Calculated properties

Calculations on CdAl2Te2Se2 (C2) with r²SCAN (remark: without LO-TO splitting) yield a highest zone-center phonon of 358 cm-1. With HSE12s, we obtain for intermetallic ZrPtNi4 (F-43m) (at 2.5 gigapascals) a lowest optical phonon at the zone centre (negative if imaginary) of 128.5 cm⁻¹. As measured, unstrained Ba3V2O8 (R-3m) has an optical gap of 3.57 eV (powder, diffuse reflectance edge). With DD-r2SCANH, we obtain for gurimite (Ba3V2O8) (under biaxial strain of -1% in the (0001) plane) a calculated smallest direct gap of 6.845 eV. With r2SCAN+rVV10+SOC, we obtain for ZnNS3 (C2/m) a volume of 17.0 Å³/atom. With PET-OMat-S (machine-learned potential), we obtain for the scandium chromium nitride Sc2CrN3 (C2/m) a formation energy of -1.44 eV/atom. Calculations on the silver vanadium telluride Ag3VTe4 (P-43m) (+2% biaxial strain parallel to (110), zero out-of-plane strain) with PBEsol yield a calculated band gap of 0.41 eV. In the lab, unstrained Mn3Ge (D0_22, I4/mmm) shows a saturation moment per atom of 0.23 μB (298 K, composition Mn3.4Ge). Calculations on hexagonal Mn3Ge (P63/mmc) (+1.6% biaxial strain in the (0001) plane) with r²SCAN yield a magnetic moment of 2.69 μB/atom. With AM05, we obtain for CsScGeBr6 (P312) (+4.5% [11-20]/[0001] shear strain) a calculated band gap of 2.74 eV. With PET-MAD-S 1.6 (machine-learned potential), we obtain for AgCuIn (I4mm) (-1.5% biaxial strain in the (100) plane) an energy relative to the unstrained cell of 0.976 meV/atom and a mean in-plane stress, positive in tension of -0.517 GPa. Calculations on intermetallic MgZnY (P-62m) with r2SCAN-L yield a density of states within about 0.2 eV of the Fermi level of 0.986 states/eV per atom. With PBEsol, we obtain for inverse perovskite La3InO (+0.75% [110] uniaxial strain) a volume of 25.3 Å³/atom. Calculations on Sr2Fe2OS2Cl2 (I4/mmm) with r²SCAN (remark: without LO-TO splitting) yield a highest zone-center phonon of 354 cm-1. Calculations on In4PAs2Sb (I-4) with PBEsol yield a formation energy of -0.15 eV/atom. With HSE06, we obtain for ordered Mo0.5W0.5Si2 (Cmmm) a density of states within about 0.2 eV of the Fermi level of 0.052 states/eV per atom, a shear modulus (Hill average) of 208.9 GPa, a Young's modulus (Hill average) of 483.6 GPa, a Poisson's ratio (Hill average) of 0.157, a longitudinal speed of sound in a polycrystal of 7.935 km/s and a transverse speed of sound in a polycrystal of 5.061 km/s. Calculations on CdZn4Se2Te3 (R3m) (+1% [1-100] uniaxial strain) with HSE06 yield a lattice constant a of 4.302 Å, a lattice constant c of 52.58 Å, a density of 5.445 g/cm³, a mean distance to the nearest neighbour of 2.577 Å, a shortest distance from Te to its first shell of neighbours of 2.641 Å and a longest distance from Te to its first shell of neighbours of 2.807 Å. With r2SCAN+D3(BJ), we obtain for C2F6O3 (P-1) (at 3 GPa) a longest distance from O to its first shell of neighbours of 1.426 Å and a change in volume of -15.55 %. Calculations on La2GaSi2Ge (P-6m2) with LDA yield a calculated band gap of 0.00 eV. With r²SCAN, we obtain for Cs3KAu2AsP (Pm) a density of 5.618 g/cm³, a mean distance to the nearest neighbour of 3.017 Å, a lattice constant a of 6.472 Å, a lattice constant b of 6.631 Å, a lattice constant c of 6.846 Å and a β of the conventional cell of 109.4 °. As measured, unstrained CdS (zincblende, F-43m) has a band gap of 2.4 eV (300 K, direct). Calculations on zinc-blende CdS (F-43m) (+2% [001] uniaxial strain) with MGGAC yield a calculated smallest direct gap of 2.076 eV. Calculations on intermetallic LiMoOsIn (F-43m) with HSE06 yield a formation energy of 0.00 eV/atom. With MACE-MPA-0 (machine-learned potential), we obtain for LiTlSSe (I212121) (remark: without LO-TO splitting) a highest zone-center phonon of 335 cm-1. Calculations on ScZnAlO4 (R3m) (-2.4% uniaxial strain along [0001]) with PBEsol+U yield a calculated smallest direct gap of 3.655 eV. With HSE06+BSE, we obtain for AlB3N4 (P-43m) (at 16 GPa) a refractive index at 589 nm with excitons of 2.133. With PBEsol, we obtain for C54 TiGe2 (under biaxial strain of -0.5% in the (001) plane) a density of states within about 0.2 eV of the Fermi level of 0.362 states/eV per atom, an energy relative to the unstrained cell of 0.615 meV/atom and a mean in-plane stress, positive in tension of -1.249 GPa.